Computed values

MgZnSe2 in P3m1; DFT-PBEsol; bulk modulus B0: 55 GPa
S1 Se1 Sn4 Te2 in #6, in the Ge₄SSeTe₂ lattice; DFT (LDA); calculated Eg: 0.0 eV
Ge2 Hf1 N8 Si3 in #8, ε_[001] = +2.4%, uniaxial; PET-OMat-S (machine-learned potential); average volume per atom: 10 Å³ per atom
Nb1 Ti1 in #25; BLYP; D(E) averaged from about 0.2 eV below to about 0.2 eV above EF: 1.526 states/eV per atom
Bi3 O6 Sc1 in #156; DFT-r2SCAN (remark: doubtful: it includes the strain energy of another functional's geometry); formation enthalpy: -1.8 eV atom⁻¹
ordered Hf₀.₅Zr₀.₅N in #187; DFT-PBEsol; elastic stiffness c33: 557.9 GPa; elastic stiffness c44: 127.7 GPa; VRH Poisson's ratio: 0.249; polycrystalline P-wave velocity: 6.782 km s⁻¹; shear sound speed (polycrystalline): 3.922 km s⁻¹; Debye temperature from elastic constants: 572.6 K
Ag1 H1 Se1 Sr1 in #129; PET-MAD-S 1.6 (machine-learned potential); average volume per atom: 20 Å³ per atom
CdZn3S2Se2 in Cmm2, +0.8% biaxial strain in the (100) plane; PBEsol+D3; calculated Eg: 1.4 eV
Cr1 N1 in #139; DFT (LDA); largest single-site spin moment (m_max): 1.920 μB; vs experimental value: Cr1 N1 (orthorhombic antiferromagnetic, Pnma): ordered moment = 2.36 μB (for Cr, neutron diffraction)
Bi1 Co1 O3 in #161, (0001) plane strained biaxially by -1%; MACE-MPA-0 (machine-learned potential); average volume per atom: 12 Å³ per atom
Zn2As2O7 in C2/m; DFT-PBEsol; lattice parameter along the a axis: 6.464 angstrom; b lattice parameter: 8.590 angstrom; lattice parameter c: 4.824 angstrom; D_calc: 4.981 g/cm^3; mean nearest-neighbour distance: 1.768 angstrom; conventional unit-cell parameter β: 102.2 °
cubic RbCdCl₃ in #221; PBEsol+D3; average volume per atom: 27 Å³ per atom; vs experimental value: RbCdCl3 (Pnma): volume = 26.90 Å³/atom (diffraction)
Al6 As1 P5 in #6; DFT-PBE; effective mass of electrons: 0.31 m_e
Ag5BiS4Cl2 in Amm2; DFT-PBEsol; formation enthalpy: -0.2 eV atom⁻¹
SiGe in Ama2, -0.8% uniaxial strain along [100]; DFT-r2SCAN; average volume per atom: 21 Å³ per atom
ScTaO4 in Cmmm, +1.6% biaxial strain in the (001) plane; DFT-PBEsol; direction-averaged in-plane stress σip (positive for tension): 5.401 GPa